Calculated properties

Q: What does HSEsol give for TiAu4 (I4/m) (-2% biaxial strain in the (001) plane)?
A: The energy relative to the unstrained cell is 5.178 meV/atom and the mean in-plane stress, positive in tension is -2.673 GPa.

Q: What does MACE-MPA-0+D3(BJ) (machine-learned potential) give for CaS2O5 (C2/c) (remark: without LO-TO splitting)?
A: The highest zone-center phonon is 1037 cm-1.

Q: What does EAM (force field) give for Co5PtCu (I4mm) (+2.25% shear strain between [110] and [001])?
A: The energy relative to the unstrained cell is 1.780 meV/atom and the shear stress is 2.165 GPa.

Task: estimate the DFT-r2SCAN result for In2Cu2Sn3 (I4/mmm) (on the lattice of In2Au2Sn3).
Answer: density of states within about 0.2 eV of the Fermi level 0.406 states/eV per atom

Task: estimate the DFT-PBEsol result for GaAl4BP6 (Cm) (+2% uniaxial strain along [010]).
Answer: volume 19.0 Å³/atom

Q: What does PET-OMat-S (machine-learned potential) give for ordered Sn0.4Ge0.3Si0.3 (Imm2) (-4.5% biaxial strain in the (001) plane)?
A: The energy relative to the unstrained cell is 31.05 meV/atom and the mean in-plane stress, positive in tension is -4.151 GPa.

Q: What does SevenNet-0 (machine-learned potential) give for TiPdGe (P-6m2)?
A: The formation energy is -0.70 eV/atom.

Task: estimate the PET-OMat-S+D3(BJ) (machine-learned potential) result for ordered Sn0.8Si0.2S0.8Se1.2 (P3m1).
Answer: bulk modulus 40 GPa

Q: What does PET-OMat-S (machine-learned potential) give for La2LiAuIn4 (Amm2)?
A: The shear modulus (Hill average) is 27.25 GPa, the Young's modulus (Hill average) is 69.72 GPa, the Poisson's ratio (Hill average) is 0.279, the longitudinal speed of sound in a polycrystal is 3.403 km/s, the transverse speed of sound in a polycrystal is 1.883 km/s and the elastic Debye temperature is 212.4 K.

Task: estimate the DFT-HSE06 result for HgGaSe2 (I4/mcm).
Answer: density of states within about 0.2 eV of the Fermi level 0.325 states/eV per atom

Task: estimate the PET-OMat-S (machine-learned potential) result for In4Ga2N3As3 (P3m1).
Answer: bulk modulus 70 GPa

Task: estimate the WC result for PuGa (I4/mmm).
Answer: density of states within about 0.2 eV of the Fermi level 2.213 states/eV per atom, spin polarisation near the Fermi level 80.44 % and largest spin moment on one atom 4.901 μB

Task: estimate the PBEsol+U result for Cd2CrAl3O8 (R-3m).
Answer: calculated band gap 2.57 eV

Q: What does DFT-r2SCAN give for WRu5Al4 (P4/mmm)?
A: The density is 9.722 g/cm³, the mean distance to the nearest neighbour is 2.587 Å, the lattice constant a is 3.002 Å, the lattice constant c is 15.11 Å and the mean distance from the W site to its 8 nearest neighbours is 2.645 Å.

Task: estimate the SCAN result for Fe5Ge (P-3m1) (remark: doubtful).
Answer: volume 11.8 Å³/atom

Q: What does GFN1-xTB (tight binding) give for Cu8Pb (I4/mmm)?
A: The volume is 15.2 Å³/atom.

Q: What does DFT-PBEsol give for Ag2MnGaSe4 (Fmm2)?
A: The density is 5.665 g/cm³ and the mean distance to the nearest neighbour is 2.465 Å.

Q: What does PBEsol+SOC give for Mg2Co2Ga (Immm)?
A: The density of states within about 0.2 eV of the Fermi level is 0.590 states/eV per atom, the largest spin moment on one atom is 0.622 μB and the largest orbital moment on one atom, in size is 0.044 μB.

Q: What does PET-OMat-S (machine-learned potential) give for tetragonal CsO2 (I4/mmm)?
A: The volume is 24.7 Å³/atom.
Experiment gives it a volume of 24.55 Å³/atom (diffraction).

Q: What does MS1 give for MgSc2N (P63/mmc) (+1.5% biaxial strain in the (0001) plane)?
A: The density of states within about 0.2 eV of the Fermi level is 0.904 states/eV per atom.

Task: estimate the MACE-MPA-0 (machine-learned potential) result for RuCoPbO6 (P312).
Answer: volume 12.8 Å³/atom

Q: What does MS0 give for SrNa2S2 (P-3m1)?
A: The electron effective mass is 0.32 m_e.

Task: estimate the DFT-PBEsol result for GdTiO3 (P63/mmc).
Answer: density 6.542 g/cm³, mean distance to the nearest neighbour 2.030 Å, lattice constant a 3.536 Å, lattice constant c 11.87 Å and mean distance from the Ti site to its 5 nearest neighbours 2.002 Å

Q: What does r²SCAN-L give for AgAuNiSn (P3m1) (at 10 GPa)?
A: The density of states within about 0.2 eV of the Fermi level is 0.397 states/eV per atom.

Task: estimate the r²SCAN50 result for Pb6SSe4Te (P3m1) (+2.4% biaxial strain in the (0001) plane).
Answer: calculated band gap 2.37 eV

Task: estimate the DFT-PBEsol result for ZnInAsTe (R3m) (remark: doubtful: the gap is so narrow that the bands may be inverted).
Answer: electron effective mass 0.03 m_e

Q: What does DFT (LDA) give for cubic NaTaO3?
A: The formation energy is -2.94 eV/atom.
As measured, NaTaO3 (orthorhombic perovskite, Pnma) has a formation enthalpy of -1378 kJ/mol, or -2.856 eV/atom (powder, 298 K, oxide melt solution calorimetry with thermochemical cycle).

Task: estimate the HSE06+D3 result for Al2TeS4 (C2/m).
Answer: shortest distance from Al to its first shell of neighbours 2.195 Å and longest distance from Al to its first shell of neighbours 2.308 Å

Q: What does DFT-HSE06 give for V2WSiGe5 (P1) (-3.6% uniaxial strain along [010])?
A: The volume is 13.9 Å³/atom.

Q: What does DFT-PBEsol give for Mg3Sc2Co2 (C2/m) (-1.6% uniaxial strain along [001])?
A: The volume is 18.0 Å³/atom.

Task: estimate the PET-OMat-S+D3(BJ) (machine-learned potential) result for ordered Bi2Se0.25S1.25Te1.5 (Pm).
Answer: volume 29.5 Å³/atom

Q: What does DFT-r2SCAN give for Ta3Ni (Pm-3n)?
A: The longitudinal speed of sound in a polycrystal is 4.804 km/s, the transverse speed of sound in a polycrystal is 2.588 km/s and the elastic Debye temperature is 339.2 K.